LiInAuSn in F-43m / DFT-LDA / mean density of states in a window of roughly ±0.2 eV centred on EF: 0.437 states/eV per atom / average electron speed at the Fermi level: 8.760 10⁵ m/s
SnGe2 in Pnnm / PET-OMAD-S (machine-learned potential) (remark: doubtful: it relaxed to a cell whose proportions differ from the given one's by over 8%) / lowest zone-center optical phonon frequency (negative if imaginary): -28.52 cm-1
indium(II) telluride in P63/mmc / PBE+D3(BJ) / GH: 13.20 GPa / Hill-averaged Young's modulus: 33.41 GPa / elastic tensor component C11: 51.68 GPa / elastic tensor component C12: 17.01 GPa / elastic tensor component C13: 11.26 GPa
AgCu2Bi in F-43m, on the lattice of AgCu2Sn / DFT (PBEsol) / mean density of states in a window of roughly ±0.2 eV centred on EF: 0.339 states/eV per atom / average electron speed at the Fermi level: 7.502 10⁵ m/s
Cu3In2GaSe6 in P-4m2, +1% biaxial strain in the (001) plane / revPBE+D3(BJ) / calculated band gap: 0.0 eV
HfMoN2 in P-6, +1% uniaxial strain along [0001] / DFT (PBE) / cell volume per atom: 12 Å^3/atom
aluminium nitride / GW (G0W0 from PBE) / calculated band gap: 6.0 eV; vs experimental value: band gap 6.2 eV (wurtzite, 300 K, direct)
W2SSe3 in C2/m, +2% biaxial strain in the (100) plane / vdW-DF-cx / calculated band gap: 0.7 eV
BaSrBi in I4/mmm, +2% biaxial strain in the (001) plane / PBE+rVV10L / calculated band gap: 0.0 eV
InGaAl2S6 in P-3m1 / DFT (PBEsol) / cell volume per atom: 20 Å^3/atom
BaCaSn2O6 in Pm / DFT (PBEsol) / calculated density: 6.224 g/cm³ / mean NN distance: 2.151 Å / lattice parameter along the a axis: 4.091 Å / b: 5.768 Å / c: 5.776 Å / β (conventional cell): 90.68 degrees
Pb3HfNb2O9 in Cmmm, +2.4% biaxial strain in the (001) plane / r2SCAN meta-GGA / mean density of states in a window of roughly ±0.4 eV centred on EF: 0.307 states/eV per atom / ⟨σ∥⟩ (tension positive): 8.002 GPa
Cd5HgTe6 in P3m1 / PBE0@PBE / calculated band gap: 1.5 eV
rutile hafnium(IV) oxide, -3% uniaxial strain along [100], other dimensions held / DFT (PBEsol) (remark: without LO-TO splitting) / highest-frequency Γ mode without LO–TO splitting: 835 cm-1; vs experimental value: unstrained HfO2 (monoclinic, P21/c): highest zone-centre phonon 774 cm⁻¹ (highest Raman-active mode, Raman spectroscopy)
Zr3CN2 in P-3m1 / rVV10 / mean density of states in a window of roughly ±0.2 eV centred on EF: 0.314 states/eV per atom
MnFe3 in Pmm2, +1.6% biaxial strain in the (010) plane, other dimensions held / PET-OMat-S (machine-learned potential) / strain-induced change in total energy: 7.229 meV atom⁻¹ / ⟨σ∥⟩ (tension positive): 5.776 GPa
TlAg2I3 in Cmcm / DFT (PBEsol) (remark: without LO-TO splitting) / highest-frequency Γ mode without LO–TO splitting: 170 cm-1
MnNbS4 in Amm2, +2.4% biaxial strain in the (100) plane / rev-vdW-DF2 / lattice parameter along the a axis: 11.61 Å / b: 3.371 Å / c: 5.723 Å / calculated density: 4.095 g/cm³ / mean NN distance: 2.401 Å / min. Nb–1NN distance: 2.473 Å
BiAlO3 in R-3c / DFT (PBE) / calculated density: 8.501 g/cm³ / mean NN distance: 2.025 Å / lattice parameter along the a axis: 5.419 Å / c: 13.08 Å / mean Bi-site bond distance (CN = 3): 2.388 Å; vs experimental value: BiAlO3 (perovskite, R3c): density 8.201 g/cm³ (from unit-cell volume)
In2GaAlO6 in P-6m2 / WC / calculated min. direct gap: 2.132 eV
LaLuH6 in R-3m / DFT (PBE) / calculated density: 7.149 g/cm³ / mean NN distance: 2.200 Å / lattice parameter along the a axis: 3.734 Å / c: 18.46 Å / mean Lu-site bond distance (CN = 8): 2.215 Å
Sn2GeSiO8 in Pm, +3% biaxial strain in the (001) plane, other dimensions held / SevenNet-l3i5 (machine-learned potential) / strain-induced change in total energy: 26.94 meV atom⁻¹ / ⟨σ∥⟩ (tension positive): 12.66 GPa
BaSnSO6 in F-43m / DFT-LDA / isotropic aggregate VP: 6.973 km/s / vt (polycrystal): 4.100 km/s / θD from the mean sound velocity: 587.7 K
Zn8S5Se3 in P3m1 / PET-MAD-S 1.6 (machine-learned potential) / GH: 32.10 GPa / Hill-averaged Young's modulus: 83.41 GPa / elastic tensor component C11: 114.5 GPa / elastic tensor component C12: 51.40 GPa / elastic tensor component C13: 39.97 GPa / elastic tensor component C33: 131.9 GPa
CdI2-type stannic selenide, +1% uniaxial strain along [1-100] / PBE+D3(BJ) / cell volume per atom: 26 Å^3/atom; vs experimental value: unstrained SnSe2 (P-3m1): volume 25.74 Å³/atom (diffraction)
Fe2CoNi in P4/mmm, +1% biaxial strain in the (100) plane, other dimensions held / TPSS / mean density of states in a window of roughly ±0.2 eV centred on EF: 1.153 states/eV per atom / average electron speed at the Fermi level: 2.452 10⁵ m/s / degree of spin polarisation around EF: -74.65 % / maximum spin magnetic moment on a single atom: 2.744 Bohr magnetons
SnGeS2 in R-3m / DFT (PBE) / cell volume per atom: 22 Å^3/atom
GaAl3P3As in R3m, +3% uniaxial strain along [0001], other dimensions held / DFT-LDA / average electron effective mass: 0.34 m0
Nd3Mn6Al2 in I-42m / DFT (PBE) / cell volume per atom: 19 Å^3/atom
B2 TiRu in Pm-3m, -2.4% uniaxial strain along [110] / DFT (PBE) / calculated band gap: 0.0 eV; vs experimental value: unstrained TiRu (B2, Pm-3m): band gap 0 eV (a metal, no gap)
LaYSc2O6 in Pm, at 4.5 GPa / SCAN (remark: doubtful) / average electron effective mass: 1.07 m0
TaIrAl2 in I-4m2 / DFT (PBEsol) / DOS(EF): 0.570 states/eV per atom / average electron speed at the Fermi level: 3.470 10⁵ m/s